Crystal	Symmetry	System	Theory	Remark	Result	expt.
Y2Co2RhSn	C2/m	-	DFT (PBEsol)	without LO-TO splitting	ω_max(Γ) 296 cm-1	-
CaB2C2	No. 140	-	WC	-	computed lowest direct band-gap energy E_dir 0.726 eV	-
ordered BeZnSe1.5S0.5	No. 8	-	r2SCAN meta-GGA	-	lattice constant a 12.53 Å; b-axis length 3.756 Å; unit cell dimension c 6.571 Å; density 4.552 g cm⁻³; mean distance to the closest neighbouring atom 2.245 Å; β (conventional cell) 99.77 deg	-
barium monoaluminate (BaAl2O4)	No. 5	-1.2% uniaxial strain along [001]	PET-OMat-S (machine-learned potential)	-	atomic volume 15 Å^3/atom	unstrained BaAl2O4 (P6322): volume = 14.82 Å³/atom (diffraction)
MoK2OBr5	No. 107	-	DFT-LDA	doubtful: the gap is so narrow that the bands may be inverted	conduction-band effective mass 1.29 m_0	-
AlTiIrTa	No. 216	-	RPA@PBEsol	not the ground state; doubtful: it includes the strain energy of another functional's geometry	formation energy per atom -0.4 eV/atom	-
ordered In0.75Ga0.25Se0.75S0.25	No. 8	at 4 GPa	PBEsol+D3(BJ)	-	atomic volume 24 Å^3/atom	-
Zn2Pb3Se5	No. 160	+1% biaxial strain in the (0001) plane	r2SCAN+rVV10	-	lattice constant a 4.186 Å; unit cell dimension c 54.12 Å; density 6.959 g cm⁻³; mean distance to the closest neighbouring atom 2.632 Å; shortest Pb–neighbor distance in the first coordination shell 2.862 Å; d_max from Pb to its first coordination shell 2.891 Å	-